First-principles data

compound  space group  system  method  remark  result  experiment
Cs2TeBr6  Fm-3m  with the lattice vectors of Cs2TeI6  DFT (PBEsol)  without LO-TO splitting  top zone-centre optical mode 191 cm-1  -
Ti2HfBa3O9  P4/mmm  -  DFT (PBEsol)  -  CBM effective mass 0.63 mₑ  -
CrZrO2  P-6  -  DFT (PBE)  -  enthalpy of formation -1.8 eV/atom  -
SnCdSe2  P4mm  -  DFT-LDA  doubtful  DOS near EF (about ±0.2 eV) 0.245 states/eV per atom  -
NbTaN2  Imm2  with the lattice vectors of TaWN2  r2SCAN meta-GGA  -  DOS near EF (about ±0.2 eV) 0.043 states/eV per atom  -
t-Se  -  biaxially strained by +1.6% in the (0001) plane, cell otherwise fixed  PBE+D3(BJ)  -  computed lowest direct bandgap 0.602 eV  unstrained Se (P3221): smallest direct gap 1.95 eV (at an unstated temperature)
MnGe2  Fmmm  -  DFT (PBEsol)  not the ground state  DOS near EF (about ±0.4 eV) 0.733 states/eV per atom; maximum local spin moment 1.430 Bohr magnetons  -
NiIr2TiSi4  Pm  -  PET-OMat-S (machine-learned potential)  -  frequency of the lowest Γ-point optical mode (negative values denote imaginary frequencies) 81.29 cm-1  -
Pt2Pd  Immm  -  PET-OMat-S (machine-learned potential)  -  enthalpy of formation 0.0 eV/atom  -
TaPb2LaO6  C2/m  biaxially strained by -2.4% in the (001) plane  DFT (PBE)  -  CBM effective mass 0.37 mₑ  -
Cu2AgPd  P4/mmm  biaxially strained by +1.5% in the (001) plane  EAM (force field)  -  strain-induced change in total energy 0.611 meV per atom; avg. in-plane stress (+ = tension) 0.407 GPa  -
TiZrO4  Cmmm  biaxially strained by +1% in the (001) plane  GW (G0W0 from PBEsol)  -  computed bandgap 3.5 eV  unstrained TiZrO4 (alloy, Pbcn): band gap 3.65 eV (diffuse reflectance at room temperature)
CoAl3  Pm-3m  +2.4% uniaxial strain along [111], other dimensions held  DFT-LDA  -  DOS near EF (about ±0.2 eV) 0.398 states/eV per atom; mean magnitude of the group velocity on the Fermi surface 5.389 10⁵ m/s; strain-induced change in total energy 5.259 meV per atom; applied uniaxial stress (σ > 0 for tension) 5.034 GPa  -
Al3Nb2Zr3  P6_3/mcm  -  PET-OMAD-S (machine-learned potential)  -  enthalpy of formation -0.3 eV/atom  -
CrNaO2  C2/m  biaxially strained by -4.5% in the (001) plane, cell otherwise fixed  DFT-LDA  -  maximum local spin moment 2.737 Bohr magnetons  -
Th3Si2  P4/mbm  -2% biaxial strain in the (100) plane  r2SCAN meta-GGA  without LO-TO splitting  top zone-centre optical mode 339 cm-1  -